Compound  Space group  System  Theory  Remark  Result  observed
InGa2PAs2  #44  -  HSE06  -  theoretical smallest direct gap 1.322 eV  -
Sn5Se2I6  #12  -  rev-vdW-DF2  -  theoretical smallest direct gap 1.321 eV  -
Sn3Mg2O8  #12  at the lattice parameters of Mg2Ru3O8  PBEsol  -  theoretical smallest direct gap 3.119 eV  -
TaBaNO2  #123  -  GW (G₀W₀@PBE)  -  theoretical smallest direct gap 0.889 eV  -
C2H6Zn  P21/c  at 2 GPa  HSE12s  -  theoretical smallest direct gap 5.706 eV  -
wolframite-type TaGaO4  -  -  r²SCANh  -  theoretical smallest direct gap 5.181 eV  -
KTlI2  R-3m  at 4 GPa  HSE06  -  theoretical smallest direct gap 3.555 eV; hole mass (harmonic mean over directions) 0.649 m_e  -
C24H20Si  #114  (110) plane strained biaxially by -0.5%  non-SCC DFTB+LJ (tight binding)  -  theoretical smallest direct gap 5.217 eV  -
ZnCu2SiS4  #7  (001) plane strained biaxially by -3%  evGW0@PBEsol  -  theoretical smallest direct gap 2.793 eV  unstrained ZnCu2SiS4 (wurtz-stannite, Pmn21): smallest direct gap = 3.48 eV (single crystal, E parallel to c, extrapolated to 0 K, piezoreflectance)
PdGeS  #29  (010) plane strained biaxially by -0.75%  optPBE-vdW  doubtful: the gap is so narrow that the bands may be crossed or inverted  theoretical smallest direct gap 0.467 eV  -
MgZnSe2  P3m1  -  r2SCAN  -  theoretical smallest direct gap 2.248 eV  -
Cs2SiH6  #225  +2% uniaxial deformation along [001], cell otherwise fixed  M08-SO  -  theoretical smallest direct gap 5.404 eV  -
cubic Mg2Si  -  -  HSE06@PBE  -  theoretical smallest direct gap 2.563 eV  smallest direct gap = 2.17 eV
Li2CN2  #139  (001) plane strained biaxially by +0.5%  optB88-vdW  -  theoretical smallest direct gap 3.613 eV  -
SrMgSi  Pnma  -2% uniaxial strain along [100]  revM11  doubtful  theoretical smallest direct gap 4.174 eV  -
SnLi2S2Se  #36  -  HSE06  -  theoretical smallest direct gap 3.166 eV; hole mass (harmonic mean over directions) 0.727 m_e  -
ordered Sc0.5Ga0.25Al0.25N  #82  ε_[110] = +1.5%, uniaxial  r2SCAN  -  theoretical smallest direct gap 3.357 eV  -
Sc2MgSe2Te2  #5  at the lattice parameters of MgAl2Se2Te2  HSE03  -  theoretical smallest direct gap 2.163 eV; hole mass (harmonic mean over directions) 1.395 m_e  -
Bi2S3  #56  -  HSE06  -  theoretical smallest direct gap 2.411 eV  Bi2S3 (Pnma): smallest direct gap = 1.7 eV (electrodeposited film)
ordered Mg0.25Cd0.25Zn0.5S  #121  (001) plane strained biaxially by +1.5%  r²SCANh  -  theoretical smallest direct gap 3.122 eV  -
AlInAuCuTe4  #82  -  HSE06  -  theoretical smallest direct gap 0.790 eV  -
C6H8N8O8  #12  -  GLLB-SC  -  theoretical smallest direct gap 2.037 eV  -
MgZn7O8  Cm  -  LAK  -  theoretical smallest direct gap 1.762 eV  -
TeO3  P-421c  -  TPSSh  -  theoretical smallest direct gap 1.357 eV; median energy of the optical transitions 7.217 eV  -
3R-CuLaO2  -  (10-10) plane strained biaxially by -0.8%  r²SCAN+D4  -  theoretical smallest direct gap 2.673 eV  -
R-Nb2O5  C2/m  +2% biaxial strain in the (010) plane  TASK  -  theoretical smallest direct gap 3.908 eV  unstrained Nb2O5 (orthorhombic, Pbam): band gap = 3.5 eV
X2-Sc2SiO5  C2/c  -0.75% biaxial strain in the (001) plane  DD-r²SCANH  -  theoretical smallest direct gap 7.667 eV  -
SnHgZn2S4  I-42m  -3% biaxial strain in the (001) plane  DD-PBE0  -  theoretical smallest direct gap 2.070 eV  -
triclinic Mo2Ag2O7  -  -  PBE0-1/3  -  theoretical smallest direct gap 5.157 eV  smallest direct gap = 2.71 eV (diffuse reflectance)
Ga2Ti6Se  #225  -  HISS+SOC  doubtful: the gap is so narrow that the bands may be crossed or inverted  theoretical smallest direct gap 0.034 eV  -
Sr3Sb2O8  #166  (0001) plane strained biaxially by -1%  evGW@r²SCAN  -  theoretical smallest direct gap 5.728 eV  -
AuCsSe2  #127  P = 0.5 GPa  HSE06  -  theoretical smallest direct gap 2.168 eV; hole mass (harmonic mean over directions) 1.092 m_e  -